Calculated properties

With r2SCAN, we obtain for a Ca-on-Nb substitution (CaNb) (6-fold site) in Nb₃Si₂ [P4/mbm, #127] (substitution level 1/18) a length of lattice vector a of 6.757 Å, a lattice constant c of 3.534 Å, a mean dopant–neighbour distance over the 6 closest atoms of 2.730 Å and a volume change per atom of 1.759 %.

Calculations on Cu₂ZnSiS₄ [Fmm2, #42] with r2SCAN yield a length of lattice vector a of 7.386 Å, a unit-cell edge length b of 7.389 Å, a lattice constant c of 10.48 Å, a volumetric mass density of 4.050 g/cm³, a mean distance to the closest neighbouring atom of 2.208 Å and an avg. distance from Si to its 4 NNs of 2.149 Å. As measured, Cu2ZnSiS4 (orthorhombic, Pmn21) has a density of 3.94 g/cm³.

With r2SCAN, we obtain for Cd₂Ge₂PAs₃ [C2, #5] a length of lattice vector a of 12.58 Å, a unit-cell edge length b of 5.953 Å and a lattice constant c of 5.911 Å.

Calculations on trirutile Ta₂VO₆ with r2SCAN (remark: not the ground state) yield a length of lattice vector a of 4.773 Å and a lattice constant c of 9.105 Å. When Ta2VO6 (P42/mnm) is measured, a = 4.758, c = 9.159 Å (trirutile).

With r2SCAN+D3(BJ), we obtain for ThOI₂ [R3m, #160] a length of lattice vector a of 4.034 Å and a lattice constant c of 24.64 Å.

With r2SCAN, we obtain for BaAu₂SiSe₄ [I222, #23] a length of lattice vector a of 6.610 Å, a unit-cell edge length b of 8.090 Å and a lattice constant c of 8.332 Å.

Calculations on Ca₂BN₂F [Pnma, #62] with HSE06 yield a length of lattice vector a of 9.167 Å, a unit-cell edge length b of 3.657 Å and a lattice constant c of 9.991 Å. As measured, it has a = 9.182 Å (single crystal, single-crystal diffraction, on the paper's own axes).

With r2SCAN, we obtain for a Mg-on-Cu substitution (MgCu) in FrCu₃S₂ [P3̄m1, #164] (substitution level 1/18) a length of lattice vector a of 5.363 Å, a lattice constant c of 6.949 Å, a mean dopant–neighbour distance over the 2 closest atoms of 2.422 Å and a volume change per atom of 1.024 %.

Calculations on a Ni-on-Cu substitution (NiCu) in La₃Cu₄Al₄ [I4̄2m, #121] (substitution level 1/12) with r2SCAN yield a length of lattice vector a of 7.685 Å, a lattice constant c of 7.689 Å, a mean dopant–neighbour distance over the 4 closest atoms of 2.452 Å and a volume change per atom of -0.381 %.

Calculations on Mo₄Se₅Te₃ [Pm, #6] with r2SCAN+D3(BJ) yield a length of lattice vector a of 5.849 Å, a unit-cell edge length b of 3.386 Å and a lattice constant c of 13.56 Å.

Calculations on a Rh-on-Cr substitution (RhCr) in MoSi2-type Cr₂Al (substitution level 1/18) with r2SCAN yield a length of lattice vector a of 2.921 Å, a lattice constant c of 8.722 Å, a mean dopant–neighbour distance over the 4 closest atoms of 2.516 Å and a volume change per atom of 0.481 %.

With r2SCAN, we obtain for a vanadium-on-Ti substitution in A15 Ti₃Pd (substitution level 1/24) a length of lattice vector a of 5.029 Å, a mean dopant–neighbour distance over the 14 closest atoms of 2.900 Å and a volume change per atom of -0.689 %.

With r2SCAN, we obtain for Pb substituting for Al (11-fold site) in δ-Al3Ni2 [P-3m1] (1 in 18) a length of lattice vector a of 4.026 Å, a lattice constant c of 4.928 Å, a mean dopant–neighbour distance over the 11 closest atoms of 2.785 Å and a volume change per atom of 2.386 %.

Calculations on Ba₂Se₃S [P1, #1] with r2SCAN yield a length of lattice vector a of 4.930 Å, a unit-cell edge length b of 5.431 Å and a lattice constant c of 8.553 Å.

With r2SCAN, we obtain for a Lu-on-Mg substitution (LuMg) in spinel Mg₂GeO₄ (substitution level 1/8) a length of lattice vector a of 8.398 Å, a mean dopant–neighbour distance over the 6 closest atoms of 2.173 Å and a volume change per atom of 5.556 %.

With HSE06, we obtain for a Re-on-Si substitution (ReSi) (site 3 of 3) in HP2-SiS₂ [P2₁/c, #14] (substitution level 1/12) a length of lattice vector a of 7.496 Å, a unit-cell edge length b of 7.635 Å, a lattice constant c of 15.38 Å, a mean dopant–neighbour distance over the 4 closest atoms of 2.238 Å and a volume change per atom of 2.949 %.